DFT results

tetragonal Co₂CrS₄ (P4̄2m) by N12-SX => largest on-site spin moment 1.840 Bohr magnetons
cubic MnTiF₆ (Fm3̄m), +2% [111] uniaxial strain, lateral dimensions fixed by DD-RSH-CAM => largest on-site spin moment 4.587 Bohr magnetons
monoclinic MnFe₂S₄ (C2/m) by DFT-HSE06 (remark: doubtful: the cells may be in different spin or electronic states, so their differences needn't come from the stated change) => largest on-site spin moment 2.285 Bohr magnetons
rhombohedral MnHfO₃ (R3̄) by SCAN => largest on-site spin moment 4.529 Bohr magnetons
ilmenite-type NiTiO₃, under uniaxial strain of -1.5% in the [0001] direction by DFT-PBEsol (remark: not the ground state) => largest on-site spin moment 1.502 Bohr magnetons, strain energy per atom 1.426 meV/atom, applied uniaxial stress (σ > 0 for tension) -3.098 GPa; vs measured: unstrained NiTiO3 (trigonal, R-3): ordered moment = 2.2 μB (for Ni, 4.2 K)
trigonal Tb₂O₂S (P3̄m1) by r2SCAN+SOC => largest on-site spin moment 5.800 Bohr magnetons, magnitude of the largest atomic orbital magnetic moment 0.425 Bohr magnetons; vs measured: ordered moment = 8.36 μB (for Tb, 1.5 K)
tetragonal Sr₂Mn₂OTe₂F₂ (I4/mmm), -1.5% [110] uniaxial strain, lateral dimensions fixed by DFT-r2SCAN => largest on-site spin moment 4.120 Bohr magnetons, strain energy per atom 1.853 meV/atom, applied uniaxial stress (σ > 0 for tension) -1.987 GPa
orthorhombic MnAs₂ (Pnnm) by N12-SX => largest on-site spin moment 1.042 Bohr magnetons
rhombohedral KLu₂FeO₆ (R3̄) by HISS => largest on-site spin moment 2.885 Bohr magnetons
orthorhombic Ca₂VO₃ (Immm) by PBEsol+U+SOC => largest on-site spin moment 2.575 Bohr magnetons, magnitude of the largest atomic orbital magnetic moment 0.043 Bohr magnetons
trigonal LiRuF₆ (P312), biaxial ε∥ = +1%, (112̄0) plane by r2SCAN+D3(BJ) => largest on-site spin moment 1.831 Bohr magnetons, strain energy per atom 0.544 meV/atom, average in-plane normal stress (+ tensile, − compressive) 0.730 GPa
MoWOF8 (Cm) by HISS => largest on-site spin moment 1.094 Bohr magnetons
rhombohedral Na₂NiO₂ (R3̄m) by DFT-HSE06 (remark: doubtful: it relaxed to a cell whose proportions differ from the given one's by over 8%) => largest on-site spin moment 1.731 Bohr magnetons
tetragonal K₂FeGeTe₄ (I4̄2m) by PBEsol+SOC => largest on-site spin moment 3.229 Bohr magnetons, magnitude of the largest atomic orbital magnetic moment 0.096 Bohr magnetons
NiP2O6 (C2/m), on the lattice of NiV2O6 by vdW-DF => largest on-site spin moment 1.627 Bohr magnetons
trigonal CaVZnF₆ (P312), using the SrVZnF₆ cell parameters by TASK => largest on-site spin moment 2.804 Bohr magnetons
Cs2NiO2 (I4/mmm) by BEEF-vdW => largest on-site spin moment 1.201 Bohr magnetons
trigonal SrMn₂P₂ (P3̄m1) by DFT-HSE06 (remark: doubtful: it relaxed to a cell whose proportions differ from the given one's by over 8%) => largest on-site spin moment 4.538 Bohr magnetons
trigonal RbScMnCl₆ (P312) by DFT-r2SCAN => largest on-site spin moment 4.569 Bohr magnetons
rhombohedral OsAlCl₆ (R3̄m) by r2SCAN+rVV10 (remark: not the ground state) => largest on-site spin moment 0.689 Bohr magnetons
CdMn2SnO6 (R3) by B1WC => largest on-site spin moment 4.446 Bohr magnetons
GdVO4 (P4/nbm) by DFT-r2SCAN => largest on-site spin moment 6.944 Bohr magnetons
LaBiTiAlO6 (R3) by DFT-HSE06 => largest on-site spin moment 0.729 Bohr magnetons
α-BiFeO₃ by MS-B86bl => largest on-site spin moment 3.906 Bohr magnetons; vs measured: ordered moment = 3.8 μB (for Fe, approximate)
monoclinic NiWO₄, biaxial ε∥ = +2%, (001) plane by PBEsol0 (remark: not the ground state) => largest on-site spin moment 1.745 Bohr magnetons; vs measured: NiWO4 (P2/c): ordered moment = 2.25 μB (for Ni, by neutron diffraction, on a single crystal)
rhombohedral Lu₃MoO₆ (R3̄), using the Y₃MoO₆ cell parameters by DFT-PBEsol => largest on-site spin moment 1.680 Bohr magnetons
rhombohedral NaMnCl₃ (R3̄), biaxial ε∥ = -3%, (112̄0) plane by DFT-r2SCAN => largest on-site spin moment 4.555 Bohr magnetons, strain energy per atom 6.628 meV/atom, average in-plane normal stress (+ tensile, − compressive) -1.564 GPa
rhombohedral AuCrS₂ (R3̄m), biaxial ε∥ = +1%, (101̄0) plane by r2SCAN+rVV10 => largest on-site spin moment 2.887 Bohr magnetons
rhombohedral YCrO₃ (R3̄c), using the LaCrO₃ cell parameters by DFT-r2SCAN => largest on-site spin moment 2.442 Bohr magnetons; vs measured: unstrained YCrO3 (Pnma): ordered moment = 2.96 μB (for Cr, 4.2 K)
rhombohedral MgVCl₆ (R3̄), using the MgCrCl₆ cell parameters by DFT-HSE06 => largest on-site spin moment 1.064 Bohr magnetons
cubic LiYNiSi (F4̄3m), using the LiYPdSi cell parameters by TASK => largest on-site spin moment 0.000 Bohr magnetons
cubic Ba₂CrSbO₆ (Fm3̄m), biaxial ε∥ = -0.75%, (111) plane by DFT-HSE06 => largest on-site spin moment 2.611 Bohr magnetons, strain energy per atom 1.678 meV/atom, average in-plane normal stress (+ tensile, − compressive) -2.795 GPa